First-principles data

According to r2SCAN, Ga$_{3}$ScO$_{6}$ (Cm) has a V/N of 11 Å³ per atom.
At the r2SCAN level, Tm15Co16Ni17 (F-43m) shows a V/N of 14 Å³ per atom.
According to r2SCAN, Hf6Zr8N19 (C2/m) has a V/N of 13 Å³ per atom.
According to rev-vdW-DF2, GaO (Pnnm) has a V/N of 15 Å³ per atom.
According to r2SCAN+rVV10, Bi$_{15}$NdSbOSe$_{10}$ (Pm) has a V/N of 31 Å³ per atom.
At the r2SCAN+rVV10 level, W$_{3}$TlTe$_{3}$ (P6$_{3}$/m) shows a V/N of 26 Å³ per atom.
At the r2SCAN level, Rh$_{2}$Lu$_{2}$CaGeSi$_{2}$ (Cmc2$_{1}$) shows a V/N of 19 Å³ per atom.
According to r2SCAN, Sn$_{2}$PdNiZr$_{2}$ (P-4m2) has a V/N of 20 Å³ per atom.
At the r2SCAN level, Ti$_{8}$Rb$_{2}$Cs$_{3}$O$_{18}$ (Pm) shows a V/N of 15 Å³ per atom.
According to r2SCAN+rVV10, La4PoTe5 (Pmc21) has a V/N of 35 Å³ per atom.
At the r2SCAN+rVV10 level, Mg4P2IBr (I-4) shows a V/N of 28 Å³ per atom.
At the r2SCAN+rVV10 level, BaSr(TeO3)2 (P21) shows a V/N of 18 Å³ per atom.
At the r2SCAN level, Hf$_{2}$S (P6$_{3}$/mmc) shows a V/N of 19 Å³ per atom.
According to r2SCAN+rVV10, Cs3Zr7BCl20 (R-3c) has a V/N of 26 Å³ per atom. Measurements on it find a volume of 26.29 Å³/atom (diffraction).
At the r2SCAN+rVV10 level, Cu$_{2}$NaAsSe$_{4}$ (I-42m) shows a V/N of 23 Å³ per atom.
According to r2SCANh, InSb$_{31}$O$_{48}$ (P1) has a V/N of 17 Å³ per atom.
At the r2SCAN level, Sn$_{3}$Ag$_{2}$PtNa$_{3}$ (P-62m) (no spin) shows a V/N of 22 Å³ per atom.
At the r2SCAN level, PtLuAs (P-6m2) shows a V/N of 19 Å³ per atom.
According to r2SCAN, W$_{3}$Bi$_{2}$O$_{12}$ (Pca2$_{1}$) has a V/N of 14 Å³ per atom.
At the r2SCAN level, InNi$_{2}$Nd$_{2}$ (P4/mbm) shows a V/N of 22 Å³ per atom.
According to r2SCAN+rVV10, ordered Ta$_{0.5}$Nb$_{0.5}$O$_{2}$F (Pnma) has a V/N of 15 Å³ per atom.
According to r2SCAN, Cr$_{3}$B$_{2}$ (Cmmm) (no spin) has a V/N of 9 Å³ per atom.
At the r2SCAN level, Li4Zn3S5 (R3m) shows a V/N of 17 Å³ per atom.
According to optB86b-vdW, ordered Cs$_{0.5}$Li$_{0.5}$Al$_{2}$SbTe$_{2}$ (Imm2) has a V/N of 32 Å³ per atom.